compound	space group	system	theory	remark	result	observed
NbTaCSi	R3m	at 10 GPa	r2SCAN	-	a 3.118 angstrom; lattice constant c 19.25 angstrom; ρ 9.652 g cm⁻³; mean NN distance 2.290 angstrom; shortest Nb nearest-neighbour distance 2.165 angstrom; longest center-to-vertex distance in the Nb coordination polyhedron 2.165 angstrom	-
Cu2TlTe2	I4/mmm	-	r2SCAN	-	a 4.019 angstrom; lattice constant c 15.49 angstrom; ρ 7.787 g cm⁻³; mean NN distance 2.811 angstrom	c = 15.21 Å (single crystal, single-crystal X-ray diffraction)
Pb₂BiTaO₆	P4/mmm, #123	-	PBE	-	a 4.274 angstrom; lattice constant c 8.579 angstrom; ρ 9.540 g cm⁻³; mean NN distance 2.246 angstrom; shortest Bi nearest-neighbour distance 2.137 angstrom; longest center-to-vertex distance in the Bi coordination polyhedron 2.352 angstrom	-
HfZr₄V₂N₇	Cm, #8	-2% biaxial strain in the (001) plane	PBEsol	-	a 10.16 angstrom; b-axis lattice constant 3.066 angstrom; lattice constant c 9.530 angstrom; ρ 8.348 g cm⁻³; mean NN distance 2.129 angstrom; shortest Hf nearest-neighbour distance 2.158 angstrom	-
FeSn₂ (iron distannide)	Fmmm, #69	-1% uniaxial strain along [001]	PBEsol	-	a 5.262 angstrom; b-axis lattice constant 9.110 angstrom; lattice constant c 9.023 angstrom; ρ 9.008 g cm⁻³; mean NN distance 2.702 angstrom; shortest Fe nearest-neighbour distance 2.631 angstrom	-
Ta₂W₂C₃N	Fmm2, #42	-1.5% biaxial strain in the (001) plane	PBE	-	a 5.649 angstrom; b-axis lattice constant 5.837 angstrom; lattice constant c 10.37 angstrom; ρ 15.15 g cm⁻³; mean NN distance 2.195 angstrom; shortest N nearest-neighbour distance 2.210 angstrom	-
NbWTe₄	P6̄m2, #187	-	rev-vdW-DF2	-	a 3.601 angstrom; lattice constant c 13.89 angstrom; ρ 8.381 g cm⁻³; mean NN distance 2.770 angstrom; shortest Te nearest-neighbour distance 2.748 angstrom; longest center-to-vertex distance in the Te coordination polyhedron 2.793 angstrom	-
Lu6Co2In	Immm	-	PBE	-	a 9.228 angstrom; b-axis lattice constant 9.358 angstrom; lattice constant c 9.769 angstrom	-
K₂NiZnF₆	P4/mmm, #123	-	PBE+U	-	a 4.095 angstrom; lattice constant c 8.207 angstrom	-
PbFeCO₄	Cmce, #64	-	PBE+U	-	a 11.85 angstrom; b-axis lattice constant 9.763 angstrom; lattice constant c 6.515 angstrom	-
InGaSSe	P3m1	+1.5% biaxial strain in the (0001) plane	PBE+D3(BJ)	-	a 3.875 angstrom; lattice constant c 15.83 angstrom; ρ 4.771 g cm⁻³; mean NN distance 2.517 angstrom; shortest Se nearest-neighbour distance 2.509 angstrom; longest center-to-vertex distance in the Se coordination polyhedron 2.622 angstrom	-
Ge₃Si₃N₈	Pm, #6	-	PBEsol	-	a 7.855 angstrom; b-axis lattice constant 3.006 angstrom; lattice constant c 7.858 angstrom; ρ 4.261 g cm⁻³; mean NN distance 1.769 angstrom; β angle of the conventional unit cell 119.6 deg	-
Ni₄SiGe₃	Pm, #6	-1.5% biaxial strain in the (010) plane	PBEsol	-	a 5.200 angstrom; b-axis lattice constant 3.474 angstrom; lattice constant c 5.609 angstrom; ρ 7.878 g cm⁻³; mean NN distance 2.302 angstrom; shortest Si nearest-neighbour distance 2.254 angstrom	-
Zr₃Ti₃In₂C₂	P4̄m2, #115	-	PBE	-	a 4.432 angstrom; lattice constant c 8.828 angstrom; ρ 6.424 g cm⁻³; mean NN distance 2.373 angstrom	-
Cs₂Ge₂Cl₃Br₃	Cm, #8	at 0.5 GPa	PBEsol	-	a 7.594 angstrom; b-axis lattice constant 7.579 angstrom; lattice constant c 10.78 angstrom; ρ 4.053 g cm⁻³; mean NN distance 2.748 angstrom; shortest Br nearest-neighbour distance 2.579 angstrom	-
Li₂TaNbO₆	P4/m, #83	at 20 GPa	PBE	-	a 5.204 angstrom; lattice constant c 3.843 angstrom; ρ 6.122 g cm⁻³; mean NN distance 2.000 angstrom; shortest Ta nearest-neighbour distance 1.922 angstrom; longest center-to-vertex distance in the Ta coordination polyhedron 1.950 angstrom	-
Sn₂TiSiO₈	Cmm2, #35	-	PBEsol	-	a 6.463 angstrom; b-axis lattice constant 6.491 angstrom; lattice constant c 6.052 angstrom; ρ 5.774 g cm⁻³; mean NN distance 1.886 angstrom	-
Hf₃V₂Se₈Te₂	P3m1, #156	-0.75% uniaxial strain along [1-100]	PBE+D3(BJ)	-	a 3.606 angstrom; lattice constant c 30.13 angstrom; ρ 7.420 g cm⁻³; mean NN distance 2.621 angstrom; shortest V nearest-neighbour distance 2.526 angstrom; longest center-to-vertex distance in the V coordination polyhedron 2.542 angstrom	-
AgInSn	Cm, #8	+2% biaxial strain in the (010) plane	PBE	-	a 11.34 angstrom; b-axis lattice constant 4.138 angstrom; lattice constant c 3.191 angstrom; ρ 7.835 g cm⁻³; mean NN distance 3.085 angstrom; shortest Ag nearest-neighbour distance 3.080 angstrom	-
TaWMo₂S₈	Pmm2, #25	-	PBE+D3(BJ)	-	a 3.191 angstrom; b-axis lattice constant 11.97 angstrom; lattice constant c 5.534 angstrom; ρ 6.387 g cm⁻³; mean NN distance 2.411 angstrom; shortest S nearest-neighbour distance 2.407 angstrom	-
WO2Cl	P4/mmm	-0.8% biaxial strain in the (001) plane	LDA	doubtful	a 3.716 angstrom	-
AlBNAs	Pmm2, #25	at 4 GPa	PBEsol	-	a 2.689 angstrom; b-axis lattice constant 3.554 angstrom; lattice constant c 4.952 angstrom; ρ 4.447 g cm⁻³; mean NN distance 1.802 angstrom; shortest N nearest-neighbour distance 1.560 angstrom	-
Sn₄Si₄C₅Ge₃	P3m1, #156	-2.4% biaxial strain in the (0001) plane	rev-vdW-DF2	-	a 3.364 angstrom; lattice constant c 27.17 angstrom; ρ 5.395 g cm⁻³; mean NN distance 2.088 angstrom; shortest Sn nearest-neighbour distance 2.122 angstrom; longest center-to-vertex distance in the Sn coordination polyhedron 2.439 angstrom	-
Ge₂SiC₂	R3m, #160	-	PBEsol	-	a 2.976 angstrom; lattice constant c 51.05 angstrom; ρ 5.022 g cm⁻³; mean NN distance 2.032 angstrom	-
PdNi₆Cu₂Sn₃	P3̄m1, #164	-3% biaxial strain in the (0001) plane	PBEsol	-	a 4.065 angstrom; lattice constant c 10.59 angstrom; ρ 10.32 g cm⁻³; mean NN distance 2.481 angstrom; shortest Cu nearest-neighbour distance 2.467 angstrom; longest center-to-vertex distance in the Cu coordination polyhedron 2.653 angstrom	-
edgarbaileyite (Hg₆Si₂O₇)	-	-0.5% uniaxial strain along [010]	PBEsol	-	a 11.79 angstrom; b-axis lattice constant 7.580 angstrom; lattice constant c 6.064 angstrom; ρ 9.021 g cm⁻³; mean NN distance 1.838 angstrom; shortest Si nearest-neighbour distance 1.624 angstrom	Hg6Si2O7 (C2/m): a = 11.725, b = 7.698, c = 5.967 Å (Guinier X-ray powder diffraction, on the paper's own axes); unstrained Hg6Si2O7 (edgarbaileyite, C2/m): density 9.13 g/cm³ (X-ray density)
GaB₅N₄P₂	Amm2, #38	-	PBE+D3(BJ)	-	a 6.724 angstrom; b-axis lattice constant 2.826 angstrom; lattice constant c 15.15 angstrom; ρ 2.788 g cm⁻³; mean NN distance 1.561 angstrom	-
TiPdAlAs	Pmn2₁, #31	+0.8% uniaxial strain along [010]	PBE	-	a 3.577 angstrom; b-axis lattice constant 5.871 angstrom; lattice constant c 6.529 angstrom; ρ 6.205 g cm⁻³; mean NN distance 2.551 angstrom; shortest As nearest-neighbour distance 2.562 angstrom	-
Hg2ZnSe2Te	Immm	-	PBEsol	-	a 3.957 angstrom; b-axis lattice constant 5.686 angstrom; lattice constant c 12.13 angstrom; ρ 9.155 g cm⁻³; mean NN distance 2.773 angstrom	-
Pb₃CdSn₂S₆	Cmmm, #65	-	r2SCAN	-	a 5.876 angstrom; b-axis lattice constant 17.41 angstrom; lattice constant c 5.874 angstrom; ρ 6.432 g cm⁻³; mean NN distance 2.810 angstrom; shortest Pb nearest-neighbour distance 2.858 angstrom	-
AgScF₄	P4/mmm, #123	at 8 GPa	PBEsol	-	a 3.824 angstrom; lattice constant c 6.210 angstrom; ρ 4.184 g cm⁻³; mean NN distance 2.099 angstrom; shortest F nearest-neighbour distance 1.912 angstrom; longest center-to-vertex distance in the F coordination polyhedron 1.962 angstrom	-
LiZnF₃	Cmcm, #63	at 4 GPa	PBE	-	a 2.909 angstrom; b-axis lattice constant 9.461 angstrom; lattice constant c 7.374 angstrom; ρ 4.232 g cm⁻³; mean NN distance 2.008 angstrom; shortest F nearest-neighbour distance 1.975 angstrom	-